First-principles data

formula  space group  case  functional  remark  result  experiment
CsNaO8I2  R-3m  -  PBEsol  -  bulk elastic modulus 14 GPa  -
ordered Hf0.2Zr0.8O2  R-3m  under an applied pressure of 15 GPa  r²SCAN  -  electron effective mass m* 0.86 m0  -
NiPdFeMn  P4mm  -  LDA  doubtful: it relaxed to a cell whose proportions differ from the given one's by over 8%  near-Fermi-level density of states (DOS, window half-width ≈ 0.2 eV) 1.438 states/eV per atom; ⟨vF⟩ 2.125 10⁵ m/s; spin polarization ratio near the Fermi energy 28.21 %; largest on-site spin moment 2.513 μB  -
β-Sb2Te3  -  under an applied pressure of 2 GPa  PBE+D3(BJ)  -  d_max from Sb to its first coordination shell 3.222 Å; relative volume change -5.149 %  -
ordered Ba0.5Sr0.5ZrO3  Amm2  ε_[001] = -1.2%, uniaxial  SevenNet-0 (machine-learned potential)  -  mean atomic volume 15.0 Å^3/atom  -
PtMn3  P-4m2  -2.25% (001) biaxial strain  PBEsol  -  near-Fermi-level density of states (DOS, window half-width ≈ 0.4 eV) 1.065 states/eV per atom; largest on-site spin moment 2.526 μB; E_strain 13.01 meV/atom; mean biaxial stress (tension positive) -7.628 GPa  unstrained PtMn3 (Cu3Au type, Pm-3m): ordered moment = 3 μB (for Mn, 77 K, atomically ordered)
Fe2CuBa2O5  Immm  -  PBE+U  -  calculated E_CBM − E_VBM over the mesh k-points only (may exceed the true Eg, taken as 0 if below 0.1 eV) 0.44 eV  -
TaY3O7  Cmcm  under an applied pressure of 8 GPa  optB88-vdW  -  calculated lowest direct bandgap 3.478 eV  -
AgLaO2  P-6m2  -1.5% (0001) biaxial strain  PW91  -  N(EF) 0.038 states/eV per atom  -
Li2S  Fm-3m  lattice fixed to that of Li2Se  GW (G0W0@PBE)  -  calculated lowest direct bandgap 5.218 eV  -
gamma-InSe  R3m  ε_[11-20] = +0.8%, uniaxial  HSE06+D3(BJ)-ATM  doubtful: it includes the strain energy of another functional's geometry  E_strain 1.256 meV/atom  -
HfTe2  P-3m1  -  LDA  without LO-TO splitting  ω_max(Γ) 187 1/cm  -
Mo5NbN6  P-3m1  -  PET-OMat-S (machine-learned potential)  -  C44 265.9 GPa  -
Ba3C  P63/mcm  -  MACE-MPA-0 (machine-learned potential)  -  C11 19.45 GPa; C12 6.80 GPa; C13 0.56 GPa; C33 44.74 GPa; C44 -0.58 GPa  -
VInO4  I41/amd  -  PET-OMAD-S (machine-learned potential)  without LO-TO splitting  ω_max(Γ) 901 1/cm  VInO4 (Cmcm): highest zone-centre phonon = 918 cm⁻¹ (Raman)
C15 W2Zr  -  -3.6% (001) biaxial strain  PW91+SOC  -  near-Fermi-level density of states (DOS, window half-width ≈ 0.2 eV) 0.533 states/eV per atom  -